tetragonal In$_5$AuRh$_4$ (P4/mmm) by r²SCAN -> number of electrons in occupied 4d states per Rh atom 8.5, occupied Rh 4d band centre relative to E$_F$ -2.51 eV, number of electrons in occupied 5d states per Au atom 9.6, occupied Au 5d band centre relative to E$_F$ -5.12 eV, number of electrons in occupied 5s states per In atom 1.0, occupied In 5s band centre relative to E$_F$ -6.98 eV
monoclinic Ta$_4$BSe$_5$ (C2/m) by r²SCAN -> imaginary dielectric function ε$_2$ (interband only) at 3 eV 9.3, imaginary dielectric function ε$_2$ (interband only) at 5 eV 11
BiScRuO6 (P-31c) by r²SCAN -> plasma frequency 1.51 eV, √⟨v_F²⟩ 3.16 ×10⁵ m/s, λ × ρ$_0$ 79.4 ×10⁻¹⁶ Ω m², minimum plasma frequency 1.43 eV, highest plasma frequency ω$_p$ in any direction 1.55 eV, figure of merit ρλ along the optimal transport axis 76.1 ×10⁻¹⁶ Ω m²
Y2RuZn (P4/mmm) by r²SCAN -> optical dielectric constant (real part, 633 nm) 0.04, imaginary part of the relative permittivity at 633 nm 18
tetragonal CuNi$_4$La$_2$Sb$_3$ (P$\bar{4}$m2) by r²SCAN -> imaginary dielectric function ε$_2$ (interband only) at 3 eV 8.6, imaginary dielectric function ε$_2$ (interband only) at 5 eV 8.5
tetragonal Ir$_2$NbTi$_5$ (P$\bar{4}$m2) by r²SCAN -> shortest Ti–Nb distance 2.48 Å, NN Ti–Ti separation 2.53 Å, shortest Ti–Ir distance 2.78 Å
Zr2MoAl (P4/mmm) by r²SCAN -> optical dielectric constant (real part, 633 nm) 9.4, imaginary part of the relative permittivity at 633 nm 23
NiSbS (Pmn21) by r²SCAN -> atomic volume 18.1 Å^3/atom [observed: NiSbS (P213): volume = 17.41 Å³/atom (diffraction)]
Rb2Hg2SnI4 (I4/mmm) by r²SCAN+rVV10 -> mercury 5d density of states at the Fermi energy per eV per mercury atom 0.002, tin 5s density of states at the Fermi energy per eV per tin atom 0.038, tin 5p density of states at the Fermi energy per eV per tin atom 0.18, iodine 5p density of states at the Fermi energy per eV per iodine atom 0.024
monoclinic YbTiP$_2$O$_8$ (C2/m) by r²SCAN+U -> atomic volume 12.1 Å^3/atom
monoclinic URbOS$_2$ (P2$_1$/m) by r²SCAN+rVV10 -> net magnetic moment μ 0.00 Bohr magnetons per atom
tetragonal In$_2$Ir$_4$SrGe$_4$ (I$\bar{4}$2m) by r²SCAN+SOC -> spin splitting of the valence band 21 meV, linear-in-k valence-band spin-splitting parameter 0.56 eV Å, energy separation of the spin-split conduction bands 34 meV, SOC-induced spin-splitting parameter α (conduction band) 0.46 eV Å
hexagonal KSc(C$_2$O$_4$)$_2$·2H$_2$O (P6$_2$22) by r²SCAN+rVV10 -> electron effective mass in the ab plane 4.0 m_0, electron effective mass along the c axis 14 m_0
monoclinic NpK$_3$Sb$_2$Se$_6$ (C2/m) by r²SCAN+rVV10 shifted to the HSE06 gap -> calculated absorption onset relative to the band gap 0.37 eV, energy at which direct absorption first reaches 10 per micrometre 3.16 eV, direct absorption coefficient at 589 nm 0.073 per μm, ideal solar cell efficiency η (thickness L = 0.5 μm, direct absorption) 13.7 %
monoclinic W$_3$Sr$_2$O$_{10}$ (C2/m) by r²SCAN+U shifted to the HSE06 gap -> calculated absorption onset relative to the band gap 0.20 eV, energy at which direct absorption first reaches 10 per micrometre 2.87 eV, direct absorption coefficient at 589 nm 3.8 per μm, ideal solar cell efficiency η (thickness L = 0.5 μm, direct absorption) 20.9 %
monoclinic Sr$_2$GeTe$_4$ (P2$_1$/m) by r²SCAN+rVV10 shifted to the HSE06 gap -> RI (long-wavelength limit) 2.78, optical dielectric constant 7.74, RI at 589 nm 3.19, static electronic birefringence 0.093, Δn(589 nm) 0.296, energy at which direct absorption first reaches 1 per micrometre 1.14 eV